DFT results

DFT (PBEsol) gives Si replacing Ga in GaAlS3 (R-3) (12.5% Si) a unit-cell parameter a of 6.064 angstrom, a lattice constant c of 16.46 angstrom, a ⟨d_NN⟩ (dopant site, 6-fold coordination) of 2.402 angstrom and a change in average atomic volume of -0.132 %.
DFT (PBE) gives a (001) slab of HfO2 (about 8 Å thick) an electron affinity (EA) of 2.04 eV.
DFT (PBEsol) predicts that the (001) surface of MnRuP2 (P21/m) (12.0 Å film) (remark: doubtful) has a surface formation energy of 2.40 J/m².
DFT (PBE) gives the SnGe2S3 (11-20) surface (P3m1) (5.8 Å film) a theoretical E_g^dir of 0.730 eV.
revTPSS predicts that a two-dimensional structure of BiSc3Se2Te4 (remark: doubtful: it includes the strain energy of another functional's geometry) has a ΔH_f of -1.13 eV per atom.
MS2 gives a (111) slab of CaF2 (about 9 Å thick) an ionisation energy of 8.28 eV.
DFT (r2SCAN) gives a neutral S antisite on the Ni site (4-fold site) in Ni3S4 (I41/amd) (28-atom cell) an electronic DOS in a window of about ±0.4 eV centered on the Fermi energy of 0.480 states/eV per atom.
DFT (PBE) gives the Cd2AsBr (11-20) surface (P3m1) (4.5 Å film) an ionisation energy of 5.51 eV.
DFT (PBEsol) gives SnSi3CGe3 (Pm) an electronic DOS in a window of about ±0.4 eV centered on the Fermi energy of 0.193 states/eV per atom.
SCAN predicts that a neutral P-site vacancy (site 1 of 2) in CdP2 (Pna21) (24-atom cell) has a net spin magnetisation per cell of 1 μB and a largest atomic spin magnetic moment of 0.227 μB.
MS2 gives a two-dimensional structure of NiClI (R3m) (1 layer) (remark: doubtful) an ionisation energy of 5.22 eV.
PBE+D3 predicts that La2AlGaO6 (C2/m) has a ΔH_f of -3.11 eV per atom.
DFT (r2SCAN) predicts that the rock-salt NaBr (001) surface (14.8 Å film) has a theoretical E_g^dir of 5.091 eV. In experiments on bulk NaBr (Fm-3m), the band gap is 7.7 eV (single crystal).
DFT (PBEsol) gives TaSiC2 (P3m1) an electronic DOS in a window of about ±0.4 eV centered on the Fermi energy of 0.287 states/eV per atom.
DFT (PBEsol) predicts that a neutral As interstitial in In4As3P (P-43m) (32-atom cell, from the pure elements) has a formation enthalpy of 2.56 eV.
DFT (PBE) predicts that GeSiO4 (C2) has a unit-cell parameter a of 7.035 angstrom, a unit-cell edge length b of 7.960 angstrom, a lattice constant c of 7.068 angstrom, a ρ of 2.829 g cm⁻³, a mean nearest-neighbour distance of 1.662 angstrom and a lattice parameter β (conventional cell) of 102.3 °.
DFT-LDA predicts that wurtzite GaAs (P63mc) has a volume of 22.3 A^3/atom. When GaAs (F-43m) is measured, the volume is 22.59 Å³/atom (diffraction).
PET-OMat-S (machine-learned potential) predicts that a neutral Au vacancy in purple plague (AuAl2) (Fm-3m) (24-atom cell, Au-rich) has a formation enthalpy of 2.71 eV.
DFT (PBE) predicts that Be3ZnSTe2Se (Cm) has a relative permittivity ε_r (electronic contribution, averaged over directions) of 6.960.
DFT (PBEsol) predicts that L12 Ag3Au (Pm-3m) has a ρ of 12.97 g cm⁻³, a mean nearest-neighbour distance of 2.867 angstrom, a unit-cell parameter a of 4.055 angstrom, an average distance between Au and its 12 nearest neighbours of 2.867 angstrom and an average distance between Ag and its 12 nearest neighbours of 2.867 angstrom.
DFT (PBEsol) gives the CuAuTe (010) surface (Cmcm) (17.7 Å film) a mean nearest-neighbour distance of 2.558 angstrom, a film thickness (nucleus to nucleus) of 16.90 angstrom and a shortest interatomic distance of 2.477 angstrom.
rev-vdW-DF2 gives WSSe (Cm) (remark: doubtful) a m_e* of 0.52 m0.
DFT (r2SCAN) gives HfZrSe4 (R-3m) an electronic DOS in a window of about ±0.4 eV centered on the Fermi energy of 0.241 states/eV per atom.
WC gives TiV3Co8Sn4 (Pm-3m) an electronic DOS in a window of about ±0.4 eV centered on the Fermi energy of 0.963 states/eV per atom, a spin polarisation near the Fermi level of 20.03 % and a largest atomic spin magnetic moment of 0.990 μB.